| Formula | Symmetry | observed | Method | Volume [Å³ per atom] |
|---|---|---|---|---|
| ordered Ga₀.₅Al₀.₅N | R3m | - | DFT-r2SCAN | 11 |
| V2IClF4 | Pmma | - | r²SCAN+U+rVV10 | 19 |
| HfPd₂Au₃ | C2/m | - | DFT-r2SCAN | 17 |
| AgSbTe | C2/c | - | r²SCAN+rVV10 | 28 |
| Sr₂NiTaO₆ | I4/m | - | r²SCAN+U | 12 |
| Ag₂SiAs₂ | I4̄2d | - | DFT-r2SCAN | 21 |
| Cs₂AgVSe₄ | Ibam | - | r²SCAN+rVV10 | 32 |
| Ga₂Al₄Sb₃As₃ | C2 | - | r²SCAN+rVV10 | 26 |
| LaRu₂IrB₂ | Cmmm | - | DFT-r2SCAN | 14 |
| Tb₂Ni₆Al₉Sn | P6/mmm | - | DFT-r2SCAN | 15 |
| ScS | P63/mmc | ScS (Fm-3m): volume = 17.23 Å³/atom (diffraction) | DFT-r2SCAN | 18 |
| FeBe₄ | I4/m | - | DFT-r2SCAN | 8 |
| V₂NH | R3̄m | - | DFT-r2SCAN | 8 |
| K3Na3Ni4O8 | P1 | - | r²SCAN+U | 15 |
| Sc₇Ni₂Ga | P4₂/nmc | - | DFT-r2SCAN | 20 |
| ZnZr₂WO₈ | I4̄2m | - | DFT-PBEsol | 11 |